Simulation summary

## LaRu2P2 in I4/mmm, (101) surface, 3.8 Å film
DFT-PBE results
work function: 4.33 eV

## B2 NiAl in Pm-3m, (110) surface, 12.3 Å film
DFT-PBE results
work function: 4.78 eV
experiment: work function = 4.8 eV (single crystal, (110) face)